Simulation summary

formula & symmetry & system & expt. & method & remark & result \\
\hline
titanium vanadium molybdenum oxide (TiVMo2O6) & R3 & ε_[0001] = -2%, uniaxial & - & DFT-PBEsol & doubtful & density of states within about 0.2 eV of the Fermi level 0.493 states/eV per atom; spin polarisation near the Fermi level -42.16 %; largest spin moment on one atom 1.135 μB; energy relative to the unstrained cell 2.558 meV/atom; uniaxial stress, positive in tension -4.038 GPa \\
nickel zinc arsenide (NiZnAs) & F-43m & - & - & WC & - & volume 15 Å³ per atom \\
InAl3AsPSb2 & I2_12_12_1 & - & - & DFT-PBEsol & - & volume 27 Å³ per atom \\
cesium silver cadmium sulfide (CsAgCdS2) & I-4m2 & - & CsAgCdS2 (alloy, I4/mmm): band gap 2.42 eV (diffuse reflectance) & hybrid DFT (HSE06) & - & theoretical band gap 2.0 eV \\